Crystal & Symmetry & System & Method & Remark & Result & experiment \\
\hline
Pb2ZrO2Se2 & I4/mmm & +3% uniaxial strain along [110] & optB88-vdW & - & theoretical band gap 1.18 eV & - \\
Cu2GeSSe2 & Cmc2_1 & [100]–[010] shear strain: +1.12% & r2SCAN0 & - & theoretical min. direct gap 1.976 eV & - \\
Hg4ZnS4Se & R3m & - & Stillinger-Weber (force field) & - & Hill shear modulus 25.95 GPa; polycrystalline Young's modulus (Hill) 69.26 GPa; stiffness matrix element C11 108.0 GPa; stiffness matrix element C12 52.63 GPa; stiffness matrix element C13 48.93 GPa; stiffness matrix element C33 111.5 GPa & - \\
AgGaS2 & P3m1 & -1.5% uniaxial strain along [11-20] & PET-OMat-S (machine-learned potential) & - & cell volume per atom 20.3 Å^3/atom & unstrained AgGaS2 (I-42d): volume 21.15 Å³/atom (diffraction) \\
PdCu2F5 & C2/m & - & DFT-HSE06 & doubtful: it includes the strain energy of another functional's geometry & formation enthalpy -1.23 eV per atom & - \\
Al3SbAs2 & P-3m1 & P3m1 ordered phase, 33% dissimilar pairs & DFT-PBEsol & - & mean density of states in a window of roughly ±0.4 eV centred on E_F 0.329 states/eV per atom; E − E(P-3m1 order, 33% unlike pairs) 3.292 meV per atom & - \\
Cd4Mn6TeS3Se6 & Pm & - & DFT-HSE06 & - & net magnetic moment μ 1.50 Bohr magnetons per atom & - \\
In2AlP3 & I4/mmm & constrained to the In2AlAs3 lattice & DFT (LDA) & - & theoretical band gap 0.00 eV & - \\
MnCo & Pm-3m & +4.5% uniaxial strain along [001], other dimensions held & DFT-PBEsol & - & atomic orbital magnetic moment (most magnetic element) 0.015 μB; ΔE vs. the undeformed cell 20.86 meV per atom; σ (uniaxial, tension positive) 12.84 GPa & - \\
MgCdO2 & P4/nmm & - & SOGGA & - & theoretical band gap 0.67 eV & - \\
MnCoNi6 & Pmm2 & under uniaxial strain of -0.75% in the [001] direction & DFT-PBEsol & - & mean density of states in a window of roughly ±0.2 eV centred on E_F 1.210 states/eV per atom; spin polarization P close to the Fermi level -53.97 %; max. atomic spin moment m_s 3.005 μB; ΔE vs. the undeformed cell 0.538 meV per atom; σ (uniaxial, tension positive) -1.965 GPa & - \\
Ti4Mn3Pd & P4/mmm & under uniaxial strain of -0.8% in the [110] direction & DFT-PBEsol & - & cell volume per atom 13.3 Å^3/atom & - \\
LiCuAg2Cl4 & Fmm2 & - & DFT-HSE06 & - & theoretical band gap 2.76 eV & - \\
Cs2KSnOF5 & I4mm & under uniaxial strain of -1.6% in the [110] direction & DFT-HSE06 & - & theoretical band gap 4.74 eV & - \\
Fe5CoAl2 & Pbam & - & DFT-r2SCAN & - & mean density of states in a window of roughly ±0.4 eV centred on E_F 0.520 states/eV per atom; spin polarization P close to the Fermi level -35.71 %; max. atomic spin moment m_s 2.812 μB & - \\
Hf5Fe & C2/m & under uniaxial strain of +0.5% in the [001] direction & DFT-r2SCAN & - & length of lattice vector a 10.68 Å; lattice constant b 3.217 Å; cell length c 7.424 Å; mass density 13.17 g/cc; average nearest-neighbor distance 2.758 Å; minimum first-shell coordination distance d_min of Fe 2.552 Å & - \\
ZnTa2O6 & C2 & ε_biax = -1.2% in the (001) plane & DFT-PBEsol & - & electron band mass 0.97 m0 & - \\
Y4Ga5Ge & C2/m & - & PET-MAD-S 1.6 (machine-learned potential) & without LO-TO splitting & highest Γ-point phonon frequency 203 cm^-1 & - \\
UCu2Si2 & I4/mmm & - & HSEsol & - & cell volume per atom 15.7 Å^3/atom & volume 15.75 Å³/atom (diffraction) \\
Pt3S2Te2Se2 & - & two-dimensional structure, biaxially strained in plane by +2% & DFT-r2SCAN & - & ionization energy 5.56 eV & - \\
Ta2O5 & Pbam & [100] axis strained by +2%, remaining dimensions unchanged & DFT-r2SCAN & - & electron band mass 0.73 m0 & - \\
Ca4SbSe2Cl & I4/mmm & - & MACE-MPA-0 (machine-learned potential) & - & formation enthalpy -1.78 eV per atom & - \\
ZrTi3Ni4In2Sb2 & C2 & - & r2SCAN0 & - & theoretical min. direct gap 1.274 eV & - \\
AgCdSbS4 & C2 & C2-type ordering & DFT-PBEsol & - & formation enthalpy -0.07 eV per atom & - \\
gamma-MgH2 & Pbcn & +0.8% uniaxial strain along [010] & DFT-PBEsol & - & cell volume per atom 9.8 Å^3/atom & unstrained MgH2 (P42/mnm): volume 10.27 Å³/atom (diffraction) \\
Ga2As2Se3Te3 & P2/m & constrained to the Ga2Sb2Se3Te3 lattice & HSE06+D3(BJ) & - & mean density of states in a window of roughly ±0.2 eV centred on E_F 0.242 states/eV per atom & - \\
Sc4CoAu2Ga & R-3m & - & DFT-r2SCAN & - & length of lattice vector a 4.701 Å; cell length c 22.84 Å; mass density 8.006 g/cc; average nearest-neighbor distance 2.790 Å & - \\
As2Ga2S3Te3 & R3m & - & DFT-HSE06 & doubtful: the average over energy may be far from the value at the Fermi level itself, and can even change the other way & mean density of states in a window of roughly ±0.2 eV centred on E_F 0.086 states/eV per atom & - \\
MnAu2Ag6 & P-1 & under uniaxial strain of -2% in the [100] direction & HISS & - & theoretical band gap 0.00 eV & - \\
Sr2FeNbO6 & Fm-3m & - & DFT-r2SCAN & - & formation enthalpy -2.90 eV per atom & - \\
IrNi6Cu5 & Immm & - & DFT-r2SCAN & - & mean density of states in a window of roughly ±0.4 eV centred on E_F 0.974 states/eV per atom; spin polarization P close to the Fermi level -42.22 %; max. atomic spin moment m_s 0.645 μB & - \\
VBr3 & C2/m & (100)-layered antiferromagnetic order & DFT-r2SCAN & - & net magnetic moment μ 0.00 Bohr magnetons per atom & - \\